Calculated properties

* ScTi₄Rh₅ (P4/mmm): r2SCAN bulk modulus B0 177 GPa
* Ba₂RhAgIn₆ (P-3m1): r2SCAN principal component of the electric field gradient at the barium site 1.11 ×10²¹ V/m², EFG asymmetry (Ba) 0.00, absolute value of the nuclear quadrupole coupling constant of barium 6.34 MHz, max. NQR freq. (Ba) 3.17 MHz, principal component of the electric field gradient at the rhodium site 1.68 ×10²¹ V/m², EFG asymmetry (Rh) 0.00
* LiGaUBr6 (P-31c): r²SCAN+U NN Li–Br separation 2.77 Å, NN U–Br separation 2.80 Å, NN Ga–Br separation 3.11 Å
* Lu₂Ni₃B₆ (Cmmm): r2SCAN elastic modulus c44 154 GPa, elastic modulus c55 170 GPa, elastic modulus c66 146 GPa
* CuNbO₃F (P-1): r2SCAN conduction-band density-of-states effective mass 10 m0, conduction band effective density of states Nc at 300 K 8.4e+20 cm⁻³, ΔE to next CB (same spin) 0.01 eV, hole effective mass 13 m0, density-of-states mass md* for holes 11 m0, 300 K effective density of valence-band states NV 9.3e+20 cm⁻³
* BaSrCa₂Cu (P4/mmm): r2SCAN V/N 43 Å^3/atom
* Ba₂Sr₂Pd (P4/mmm): r2SCAN average Bader volume of Ba 41.4 Å^3, average Bader volume of Sr 59.5 Å^3, average Bader volume of Pd 48.4 Å^3
* KAu₃Sn₃ (Pmmn): r2SCAN average Bader volume of K 19.6 Å^3, average Bader volume of Au 26.4 Å^3, average Bader volume of Sn 23.8 Å^3
* GdSc(BO₃)₂ (R-3): r2SCAN net spin moment 0.7 μ_B/atom
* CaCu₄In₈ (I4/mmm): r2SCAN NN Cu–In separation 2.80 Å, NN Ca–In separation 3.25 Å
* Cs₃ScF₆ (P2₁/c): r2SCAN principal component of the electric field gradient at the scandium site 0.33 ×10²¹ V/m², EFG asymmetry (Sc) 0.48, absolute value of the nuclear quadrupole coupling constant of scandium 1.74 MHz, max. NQR freq. (Sc) 0.364 MHz
* RhSnF₆ (P-1): r2SCAN n(Rh 4d) per atom summed over filled states 7.4, normalized first moment of the occupied Rh 4d projected density of states about the VBM -1.02 eV, n(Sn 5s) per atom summed over filled states 0.5, normalized first moment of the occupied Sn 5s projected density of states about the VBM -9.14 eV, n(Sn 5p) per atom summed over filled states 0.6, normalized first moment of the occupied Sn 5p projected density of states about the VBM -6.77 eV
* NaBa4Ge3S10Cl (P63): r²SCAN+rVV10 normalized first moment of the occupied S 3p projected density of states about the VBM -1.98 eV, n(Cl 3p) per atom summed over filled states 5.8, normalized first moment of the occupied Cl 3p projected density of states about the VBM -3.03 eV
* Ba₆AgAs (P-31c): r2SCAN magnetic moment at the Ag site -0.09 Bohr magnetons
* ordered Ba₁.₅Ca₀.₅Si (Ibam): r2SCAN average Bader charge of Ba 1.11 e, average Bader charge of Ca 1.30 e, average Bader charge of Si -2.31 e
* Hf3Zn5 (Cmcm): r2SCAN Hf 5d partial density of states at the Fermi level per eV per Hf atom 1.06, Zn 3d partial density of states at the Fermi level per eV per Zn atom 0.019
* RbBa₂RuO₅ (Immm): r2SCAN conduction-band density-of-states effective mass 9.6 m0, conduction band effective density of states Nc at 300 K 7.4e+20 cm⁻³, ΔE to next CB (same spin) 0.00 eV, hole effective mass 9.6 m0, density-of-states mass md* for holes 11 m0, 300 K effective density of valence-band states NV 9.5e+20 cm⁻³
* KAu2AsS4 (I222): r²SCAN+rVV10 NN As–S separation 2.21 Å, NN Au–S separation 2.32 Å, NN K–S separation 3.32 Å
* La2Mn2O3Se2 (I4/mmm): r2SCAN largest sphere-integrated spin magnetic moment 3.92 Bohr magnetons, energy of the lowest competing magnetic order relative to the lowest altermagnetic order -0.3 meV per magnetic atom; vs measured: ordered moment = 4.5 μB (tetragonal layered, for Mn, neutron powder diffraction)
* LaPt4Zn (P-6m2): r2SCAN La 5d partial density of states at the Fermi level per eV per La atom 0.43, La 4f partial density of states at the Fermi level per eV per La atom 0.069, Pt 5d partial density of states at the Fermi level per eV per Pt atom 0.57, Zn 3d partial density of states at the Fermi level per eV per Zn atom 0.011
* Hf₃Zr₂Pt₃ (P6₃/mcm): r2SCAN ρ × λ (worst axis) 44.4 ×10⁻¹⁶ Ω m²
* YScIn₂O₆ (R3): r2SCAN formation energy -2.8 eV per atom
* Li₂Cu₂NpS₄ (C2/m): r2SCAN mh* along b 0.50 m0, effective hole mass along a direction tilted 9° from the normal to the a–b plane 3.9 m0, hole effective mass at 9° from the a axis 14 m0
* KHgInCl₆ (P-31c): r²SCAN+rVV10 n(In 5p) per atom summed over filled states 1.4, n(Cl 3p) per atom summed over filled states 5.5, normalized first moment of the occupied Cl 3p projected density of states about the VBM -1.44 eV
* BaPtS3 (P63/mmc): r2SCAN E above hull 63 meV per atom, cohesive energy 4.49 eV per atom, mass density 5.97 g/cm3, formation energy with SOC -1.182 eV per atom
* GeSe2 (Fdd2): GW (G0W0 from r²SCAN) calculated band-gap energy 2.9 eV; vs measured: GeSe2 (amorphous): optical gap = 2.18 eV (298 K, Tauc gap)
* CaY₅ (Cm): r2SCAN modulus of elasticity in shear 24.7 GPa, Young's modulus 60.4 GPa, ν 0.22, mass density 3.89 g/cm3, modulus of hydrostatic compression 36.1 GPa, universal anisotropy index A^U 0.07
* CuNi₃O₆ (Cmmm): r²SCAN+U average Bader volume of Cu 8.8 Å^3, average Bader volume of Ni 7.9 Å^3, average Bader volume of O 9.9 Å^3
* TiIr₅Al₄ (P4/mmm): r2SCAN perceptual lightness L* 72, a* value 3, CIE 1976 b* coordinate -1, C*ab 4
* LaYS₃ (Pnma): r²SCAN+rVV10 E above hull 26 meV per atom, cohesive energy 6.04 eV per atom, mass density 4.29 g/cm3
* Y₅PdIn₄ (P4/mmm): r2SCAN g(EF) 0.54 per eV per atom
* Hf2CoCuSn2 (P3m1): r2SCAN n(Sn 5s) per atom summed over filled states 1.3, tin 5s band centre (filled states only, Fermi level at zero) -8.77 eV, n(Sn 5p) per atom summed over filled states 3.2, tin 5p band centre (filled states only, Fermi level at zero) -3.68 eV